DFT-LDA predicts that yttrium gallium nitride (YGa₂N₃) (P2₁/m) has a mean atomic volume of 12 Å^3/atom.

DFT (PBEsol) gives cadmium mercury sulfide (Cd₂HgS₃) (I-4m2) a mean atomic volume of 25 Å^3/atom.

AM05 gives cubic perovskite CsGeCl₃ a mean atomic volume of 30 Å^3/atom.

PBE+D3 gives Zn₂HgSeTe₂ (P3m1) a mean atomic volume of 28 Å^3/atom.

PBE+D3(BJ) predicts that Mg2AsBr (R3m) (at 2 GPa) has a mean atomic volume of 26 Å^3/atom.

Experiment gives NiAl (Pm-3m) a volume of 11.96 Å³/atom (diffraction). PET-MAD-S 1.6 (machine-learned potential) predicts that B2 NiAl (Pm-3m) has a mean atomic volume of 12 Å^3/atom.

PET-OMat-S (machine-learned potential) predicts that SnSi₂CGe₂ (Imm2) (under biaxial strain of -1.2% in the (001) plane) has a mean atomic volume of 19 Å^3/atom.

In the lab, unstrained Fe (Im-3m) shows a volume of 11.78 Å³/atom (298 K, diffraction). MEAM (force field) gives bcc Fe (Im-3m) (under biaxial strain of +3% in the (001) plane) a mean atomic volume of 12 Å^3/atom.

DFT (PBE) predicts that indium lithium germanide (In₂LiGe) (F-43m) has a mean atomic volume of 23 Å^3/atom.

DFT (PBEsol) gives cubic Laves phase Pd₂Eu a mean atomic volume of 19 Å^3/atom.

rigid-ion Morse (force field) gives Sn₂GeSiO₈ (Pmmm) a mean atomic volume of 10 Å^3/atom.

Experimentally, TaC (Fm-3m) has a volume of 11.04 Å³/atom (diffraction). PBE+SOC gives rock-salt TaC (Fm-3m) a mean atomic volume of 11 Å^3/atom.

DFT (PBEsol) predicts that NbW2CN2 (P3m1) (at 2 GPa) has a mean atomic volume of 12 Å^3/atom.

As measured, unstrained TiO2 (P42/mnm) has a volume of 10.38 Å³/atom (diffraction). Buckingham (force field) predicts that titanium oxide (TiO₂) (Fd-3m) (under biaxial strain of -2.4% in the (001) plane) has a mean atomic volume of 25 Å^3/atom.

revTPSS predicts that indium gallium phosphide (InGaP₂) (P3m1) (P = 6 GPa) has a mean atomic volume of 21 Å^3/atom.

SevenNet-l3i5 (machine-learned potential) predicts that zinc manganese selenide (ZnMn₂Se₄) (Fd-3m) (+1% uniaxial strain parallel to [001]) has a mean atomic volume of 22 Å^3/atom.